DFT results

Q: What does PET-MAD-S 1.6 (machine-learned potential) give for HfPdSi (space group Pnma) (+3% biaxial strain in the (001) plane)?
A: The average volume per atom is 16.7 A^3/atom.
Experiment gives unstrained HfPdSi (Pnma) a volume of 16.05 Å³/atom (diffraction).

Task: estimate the hybrid DFT (HSE06) result for RhCu2Al4 (space group Cmmm) (remark: without LO-TO splitting).
Answer: highest-frequency Γ mode without LO–TO splitting 370 cm⁻¹

Q: What does SCAN give for Ge5Si4C (space group Imm2)?
A: The average DOS within approximately ±0.2 eV of the Fermi level is 0.066 states/eV per atom.

Task: estimate the r2SCAN+SOC result for Y8C2BiP3 (space group Amm2).
Answer: calculated energy band gap 0.00 eV

Q: What does r2SCAN-L give for Pt3PdSe8 (space group R-3m) (+5.4% shear strain between [11-20] and [0001])?
A: The calculated energy band gap is 0.00 eV.

Q: What does hybrid DFT (HSE06) give for MgV3N (space group Pm-3m) (on the lattice of MgTi3N)?
A: The average DOS within approximately ±0.2 eV of the Fermi level is 0.214 states/eV per atom, the DOS spin polarization near EF is -11.60 % and the maximum local spin moment is 1.773 μB.

Q: What does DFT (r2SCAN) give for UPt2In (space group I4/mmm)?
A: The ΔEf is -0.77 eV/atom.

Task: estimate the rSCAN result for an isolated sheet of BiOI (bismuth oxyiodide) (+0.75% biaxial strain in its plane).
Answer: ionization energy 6.69 eV